Calculated properties

With DFT (r2SCAN), we obtain for Co4NiVS8 (R3m) a magnetic moment per atom of 0.21 μ_B/atom. When unstrained Fe0.75Pt0.25 (Pm-3m) is measured, the saturation moment per atom is 2.15 μB. Calculations on L12 Fe3Pt (Pm-3m) (+4.5% uniaxial strain along [110]) with r2SCAN+rVV10 yield a magnetic moment per atom of 2.32 μ_B/atom. Calculations on tetragonal FePt6Zn intermetallic (No. 123) with DFT (PBEsol) yield a magnetic moment per atom of 0.51 μ_B/atom. Calculations on orthorhombic VAu2 intermetallic (No. 63) (-1% (001) biaxial strain) with DFT (r2SCAN) yield a magnetic moment per atom of 0.00 μ_B/atom. Calculations on rhombohedral Co2NiIn2 intermetallic (No. 160) with hybrid DFT (HSE06) yield a magnetic moment per atom of 0.82 μ_B/atom. With LAK, we obtain for tetragonal MnNi6Ga intermetallic (No. 123) (-0.8% axial strain in the [001] direction) a magnetic moment per atom of 0.87 μ_B/atom. Calculations on Mn3N2 (I4/mmm) with DFT (PBEsol) (remark: not the ground state) yield a magnetic moment per atom of 1.30 μ_B/atom. Calculations on tetragonal KRuF2Cl2 (No. 123) with vdW-DF-cx yield a magnetic moment per atom of 0.17 μ_B/atom. With HLE17, we obtain for MgLa2MnO6 (R-3) a magnetic moment per atom of 0.30 μ_B/atom. With PBEsol+U, we obtain for CsCoCl3 (P63/mmc) a magnetic moment per atom of 0.59 μ_B/atom. Calculations on PbMn2STe2 (Imm2) with DFT (r2SCAN) (remark: not the ground state) yield a magnetic moment per atom of 1.67 μ_B/atom. With DFT (r2SCAN), we obtain for tetragonal manganese cobalt indium nitride MnCo2InN (No. 123) (+1.6% axial strain in the [001] direction) a magnetic moment per atom of 1.05 μ_B/atom. Calculations on hexagonal HoSH (No. 187) with DFT (PBEsol) yield a magnetic moment per atom of 1.32 μ_B/atom. Calculations on VSi2C3 (Cm) with DFT (r2SCAN) yield a magnetic moment per atom of 0.17 μ_B/atom. Experiment gives FeNi2Ga (orthorhombic martensite) a saturation moment per atom of 0.792 μB (5 K). With HISS, we obtain for tetragonal FeNi2Ga intermetallic (No. 123) a magnetic moment per atom of 0.99 μ_B/atom. With DFT (PBEsol), we obtain for tetragonal RuPd3Ge2Si2 (No. 99) a magnetic moment per atom of 0.06 μ_B/atom.